Computed values

Formula  Space group  System  Method  Remark  Volume [Å3/atom]  measured
rhombohedral ordered Cd0.5Hg0.5S0.5Se0.5  R3m  -  PET-OMAD-S (machine-learned potential)  -  27  -
ferroelectric orthorhombic ZrO2  -  -1.2% uniaxial strain along [001]  rigid-ion Morse (force field)  -  11  unstrained ZrO2 (Pca21): volume = 11.28 Å³/atom (diffraction)
orthorhombic ordered Ba0.5Ca0.5TiO3  Pmm2  +1.5% uniaxial strain along [010]  r2SCAN meta-GGA  -  12  -
tetragonal Mn3Sn  I4/mmm  +2.4% biaxial strain in the (001) plane  CHGNet 0.3.0 (machine-learned potential)  doubtful: it relaxed to a cell whose proportions differ from the given one's by over 8%  16  unstrained Mn3Sn (P63/mmc): volume = 15.77 Å³/atom (diffraction)
Ti3Co3Si2Ge  P-6  +2% biaxial strain in the (0001) plane  DFT (PBEsol)  -  13  -
orthorhombic ZrNbCu2  Pmma  -  DFT (PBE)  -  16  -
ZrTi2Nb2N5  R3m  -  PET-OMat-S (machine-learned potential)  -  11  -
PtAgCuAl  F-43m  -  SevenNet-0 (machine-learned potential)  -  15  -